According to r²SCAN, Hg3STe2 (P3m1) has a volume per atom of 32 Å3/atom.
According to r²SCAN, HfAu (Pmma) has a volume per atom of 19 Å3/atom.
At the TM level, Ag4CaAs2 (R-3m) shows a volume per atom of 19 Å3/atom.
At the LDA level, PbZnSSe (P6_3mc) (under 1 GPa) shows a volume per atom of 23 Å3/atom.
According to MACE-MPA-0 (machine-learned potential), Hf4ZnC2S (P-6m2) has a volume per atom of 16 Å3/atom.
At the r²SCAN level, Li2BaSbP (I4mm) shows a volume per atom of 24 Å3/atom.
According to LDA, Sr4CdHgAs4 (Cm) has a volume per atom of 27 Å3/atom.
According to PET-OMAD-S (machine-learned potential), Ga3BP3Sb (P3m1) has a volume per atom of 19 Å3/atom.
At the CHGNet 0.3.0 (machine-learned potential) level, Cr3Si-type V3Pt ((001) in-plane biaxial strain of +1.6%) shows a volume per atom of 14 Å3/atom. Experimentally, unstrained V3Pt (Pm-3n) has a volume of 13.89 Å³/atom (diffraction).
At the OFR2 level, Ti3TaAl2N2 (P3m1) shows a volume per atom of 13 Å3/atom.
According to HSE06, Cs2NbOCl5 (I4mm) has a volume per atom of 32 Å3/atom.
According to PBEsol, In3AlAs2Bi2 (Fmm2) has a volume per atom of 31 Å3/atom.
At the PBEsol level, Fe3Cu3Sb2As (P-6) (remark: not the ground state) shows a volume per atom of 15 Å3/atom.
At the r²SCAN level, Ca5STe4 (I-4m2) shows a volume per atom of 39 Å3/atom.
At the PBEsol level, zinc sulfide (ZnS) (I4/m) shows a volume per atom of 23 Å3/atom. In the lab, ZnS (8-layer polytype, P63mc) shows a volume of 19.71 Å³/atom (diffraction).
At the r²SCAN level, barium zincate (BaZnO2) (P3_121) shows a volume per atom of 17 Å3/atom. Measurements on it find a volume of 16.84 Å³/atom (diffraction).
According to r²SCAN+D3(BJ)+SOC, MgYSn2 (I4/mmm) has a volume per atom of 24 Å3/atom.
According to optPBE-vdW, CsLiCl2 (P4/nmm) has a volume per atom of 29 Å3/atom.
According to r²SCAN, Zn2ScPd3 (P4/mmm) has a volume per atom of 15 Å3/atom.
According to HISS, MgTi2W (P4/mmm) has a volume per atom of 18 Å3/atom.
At the MACE-MPA-0 (machine-learned potential) level, cubic perovskite CaNbO3 (Pm-3m) shows a volume per atom of 13 Å3/atom.
According to HSE06, MnRh2 (C2/m) (remark: not the ground state) has a volume per atom of 14 Å3/atom.
At the vdW-DF3-opt2 level, TiZn2 (P-3m1) shows a volume per atom of 15 Å3/atom. When TiZn2 (P63/mmc) is measured, the volume is 15.19 Å³/atom (diffraction).
At the SCAN+rVV10 level, sulfur (S) (Cmcm) shows a volume per atom of 24 Å3/atom. Experiment gives S (Fddd) a volume of 25.76 Å³/atom (298 K, diffraction).
According to HSE06+D3(BJ), Ti2MoS5Se (Cm) has a volume per atom of 18 Å3/atom.
According to GAM, RhCuAl2 (P4/mmm) has a volume per atom of 14 Å3/atom.
At the r²SCAN+SOC level, SrRhSi6 (P4/mmm) shows a volume per atom of 17 Å3/atom.
According to PET-OMAD-S (machine-learned potential), Al5As2Sb3 (R-3m) (-1% biaxial strain in the (11-20) plane) has a volume per atom of 21 Å3/atom.
According to LDA, ZnSnCl6 (R-3) has a volume per atom of 21 Å3/atom.
According to HISS, Ag2Zn2In2Te3Se3 (P1) has a volume per atom of 29 Å3/atom.
At the r²SCAN level, SrAg2PbS4 (I-42m) shows a volume per atom of 24 Å3/atom.
At the PBEsol level, Ti6InGa (P-6m2) shows a volume per atom of 17 Å3/atom.